DFT results

formula & space group & case & method & remark & result & lab value \\
\hline
Ba2HfTe6Zr & P-3m1 & at 1 GPa & DFT (PBE) & - & a-axis lattice constant 7.734 angstrom; lattice constant c 6.565 angstrom; density ρ 6.396 g/cm^3; mean nearest-neighbour distance 3.076 angstrom; shortest Ba nearest-neighbour distance 3.863 angstrom; longest Ba–neighbour distance in the first coordination sphere 3.920 angstrom & - \\
SnSi$_5$Ge$_6$ & P3m1 & +1.5% (0001) biaxial strain & GFN1-xTB (tight binding) & - & calculated energy band gap 0.00 eV & - \\
Pb$_5$C$_4$Ge & R3m & - & r2SCAN+rVV10 & - & density ρ 9.260 g/cm^3; mean nearest-neighbour distance 2.333 angstrom; a-axis lattice constant 3.831 angstrom; lattice constant c 48.95 angstrom; average distance from the Pb site to the atoms in its nearest-neighbour shell 2.320 angstrom & - \\
HgZn$_2$SeTe$_2$ & P3m1 & - & r2SCAN meta-GGA & - & V/N 28.8 Å³/atom & - \\
W$_4$SeS$_7$ & R3m & +0.5% (0001) biaxial strain & GLLB-SC & doubtful: the k-points may have missed a band edge, or a crossing of bands & calculated E$_g$^dir 2.064 eV & - \\
Sr$_2$PbMnO$_6$ & P$\bar{3}$m1 & - & DFT (PBEsol) & not the ground state & softest optical mode frequency at q = 0 (negative if unstable) -131.9 cm⁻¹ & - \\
InN & F-43m & -1.5% biaxial strain in the (001) plane & DFT-LDA & - & V/N 15.1 Å³/atom & unstrained InN (P63mc): volume = 15.39 Å³/atom (diffraction) \\
PtNi$_3$Cu$_2$Al$_4$ & P3m1 & - & PET-OMat-S (machine-learned potential) & without LO-TO splitting & top zone-centre optical mode 379 cm⁻¹ & - \\